Computed values

| Formula | Symmetry | System | Functional | Remark | Result | expt. |
|---|---|---|---|---|---|---|
| Li3Ga2 | No. 166 | - | PBE | doubtful: it includes the strain energy of another functional's geometry | E_f -0.33 eV per atom | - |
| ThZn4 | No. 139 | point defect C_i×, in-plane strain: -1.5% biaxial, plane: (001), cell size: 25 atoms, μ_Th at the Th-rich limit | MACE-MPA-0 (machine-learned potential) | - | E_f 1.42 eV | - |
| Sc3TiN4 | Pm-3m | - | PBEsol | - | mean atomic volume 10.6 Å3/atom | - |
| TiB | Pnma | (001) surface, 6.8 Å film | PBE | - | γ_surf 3.08 J m-2 | - |
| ordered AlAs0.5Sb0.5 | No. 8 | (010) facet, 13.2 Å slab | PBEsol | - | electronic DOS in a window of about ±0.2 eV centered on the Fermi energy 0.433 states/eV per atom | - |
| CaBi2 | Cmcm | (001) surface, 4.5 Å film | AM05 | - | γ_surf 0.54 J m-2 | - |
| B1 aluminium nitride | - | (001) facet, 8.1 Å slab | rVV10 | - | IP 4.95 eV | AlN (P63mc): ionisation energy = 9.5 eV (air-exposed epitaxial film, unchanged after sputter and anneal, synchrotron ARUPS) |
| ordered Cd0.75Zn0.25O | No. 12 | (010) facet, 8.2 Å slab | r2SCAN0+D4 | doubtful: the step to a band edge, which was taken from another method's bands, may not hold here | calculated band gap E_g 1.65 eV | bulk Cd0.75Zn0.25O (alloy, Fm-3m): optical gap = 2.8 eV |
| Zn2Al5 | C2/m | In substituting for Zn, under +1.5% of biaxial strain in the (001) plane ({311} on the underlying cubic axes), 1 in 10 | r²SCAN | - | electronic DOS in a window of about ±0.4 eV centered on the Fermi energy 0.345 states/eV per atom | - |
| galena (lead monosulfide) | No. 225 | (001) facet, 14.8 Å slab | LDA | doubtful: it includes the strain energy of another functional's geometry | γ_surf 0.35 J m-2 | - |
| AgAlSSe | No. 9 | (010) facet, 8.3 Å slab | HSE03 | - | electron affinity (EA) 3.75 eV | - |
| PtGe4 | No. 125 | - | rev-vdW-DF2 | - | mean atomic volume 19.0 Å3/atom | - |
| HfZrCN | No. 160 | point defect Hf_Zr×, 28-atom supercell, elemental reference states | PBE | - | E_f -0.11 eV | - |
| Hf4TiC2N3 | No. 8 | - | r²SCAN | - | a 5.558 angstrom; cell parameter along the b axis 3.209 angstrom; unit cell dimension c 13.11 angstrom | - |
| ordered In0.25Ga0.75N | No. 8 | - | PBEsol | - | mean atomic volume 12.3 Å3/atom | - |
| alpha-elemental chromium | - | (111) facet, 6.5 Å slab | AM05 | - | calculated band gap E_g 0.00 eV | bulk Cr (bcc, Im-3m): band gap = 0 eV (a metal, no gap) |
| Mn2ZrSnO6 | No. 146 | - | LDA+U | not the ground state | net spin moment 1.00 μB per atom | - |
| potassium lutetium sulfide | No. 12 | point defect Bi_S, 1-in-18 doping, with -1.5% equibiaxial strain parallel to (10-10) | SevenNet-l3i5 (machine-learned potential) | - | substitution energy E_sub 4.50 eV | - |
| CaMg2Sb2 | No. 164 | (10-11) facet, 7.1 Å slab | rSCAN | - | electron affinity (EA) 3.78 eV | - |
| HfTiN | No. 65 | - | PET-OMat-S (machine-learned potential) | without LO-TO splitting | highest-frequency Γ mode without LO–TO splitting 574 1/cm | - |
| MgDy | No. 221 | - | PBE | - | net spin moment 2.79 μB per atom | - |
| Pd | Fm-3m | - | PBEsol | - | a 3.874 angstrom | a = 3.88 Å |
| Al3PAs2 | Imm2 | neutral Al vacancy (next to 3 As and 1 P), 54-atom cell | LDA | doubtful: the moment doesn't fit the electron count, so bands are partly filled on this k-mesh | M_tot per cell 1.246 Bohr magnetons; highest spin moment of any atom 0.292 Bohr magnetons | - |
| C14 Laves phase KAu2 | - | (10-10) facet, 15.0 Å slab | PBE | - | vacuum work function 2.70 eV | - |